Computed values

[DFT (LDA)] rhombohedral F2 H1 Na1 (space group R-3m, rhombohedral): formation energy per atom = -2.44 eV atom⁻¹ [experiment: formation enthalpy = -2.385 eV/atom (298.15 K, evaluated thermochemical table)]
[DFT-PBEsol] KUCuS3 (space group Cmcm), +0.5% uniaxial strain along [001]: distance from copper to the furthest atom in its first coordination sphere = 2.341 Å, average transverse strain = -0.110 %
[LMBJ] monoclinic Ba1 Hf1 O8 Sb2 (space group C2/m, monoclinic), under biaxial strain of +0.75% in the (001) plane (remark: doubtful): hole eff. mass (directional harmonic avg.) = 6.551 mₑ
[DFT (r2SCAN)] trigonal Al4 As5 In2 Sb1 (space group P3m1, trigonal): theoretical minimum direct energy gap = 0.870 eV
[DFT (r2SCAN)] monoclinic As1 Ga1 In3 Sb3 (space group Pm, monoclinic): average volume per atom = 31.8 Å³ per atom
[MACE-MPA-0 (machine-learned potential)] RbAuF4 (space group P4/mmm), at 10 GPa: average volume per atom = 17.1 Å³ per atom [experiment: RbAuF4 (I4/mcm) at ambient pressure: volume = 18.86 Å³/atom (diffraction)]
[SOGGA] trigonal Cr1 Cs2 H6 Li1 (space group P-3m1, trigonal), spin polarisation off: E − E(FM start) = 1927 meV per Cr atom
[HISS+SOC] rhombohedral Au5 Sn1 (space group R32, rhombohedral), under biaxial strain of +3% in the (0001) plane: theoretical band gap = 0.00 eV [experiment: unstrained Au5 Sn1 (R32): band gap = 0 eV (a metal, no gap)]
[hybrid DFT (HSE06)] monoclinic Al4 As3 Cd1 Sb1 Se1 (space group Pm, monoclinic), under biaxial strain of +0.75% in the (100) plane: theoretical minimum direct energy gap = 1.554 eV, hole eff. mass (directional harmonic avg.) = 0.302 mₑ, E_strain = 1.139 meV atom⁻¹, mean in-plane stress (negative in compression) = 1.032 GPa
[DFT (r2SCAN)] orthorhombic Co3 Ru1 Si8 (space group Cmmm, orthorhombic): distance from ruthenium to the furthest atom in its first coordination sphere = 2.430 Å
[DFT-PBEsol] tetragonal Ga2 Y3 Zn1 (space group P4/mmm, tetragonal): average volume per atom = 21.8 Å³ per atom
[DFT-PBEsol] monoclinic O6 Sr2 Ti1 Zr1 (space group P2_1/c, monoclinic), constrained to the Sr2ZrSnO6 lattice (remark: doubtful): hole eff. mass (directional harmonic avg.) = 3.386 mₑ
[PET-OMat-S (machine-learned potential)] orthorhombic Al3 Co3 Nb1 Ti1 (space group Pmm2, orthorhombic) (remark: without LO-TO splitting): maximum zone-center phonon frequency (no LO-TO splitting) = 385 cm-1
[PBEsol+DMFT] rhombohedral Co1 Os1 Zr2 (space group R-3m, rhombohedral), under biaxial strain of +3% in the (110) plane (remark: not the ground state): theoretical band gap = 0.00 eV
[hybrid DFT (HSE06)] orthorhombic Co1 Ni1 Ta4 (space group F222, orthorhombic) (remark: doubtful: it includes the strain energy of another functional's geometry): energy per atom referenced to the Cmme atomic arrangement = -4.205 meV atom⁻¹
[HSE06+D3] triclinic C28H12F4N4O2S2 (space group P-1, triclinic), at a pressure of 1 GPa (remark: doubtful): hole eff. mass (directional harmonic avg.) = 1.637 mₑ